Simulation summary

DFT-HSE06 run on BP [P63/mmc, hexagonal], 2D sheet, 1 layer finished: calculated minimum direct band gap = 1.381 eV [observed: BP (F-43m): smallest direct gap = 4.25 eV (film, photo- and electroreflectance)]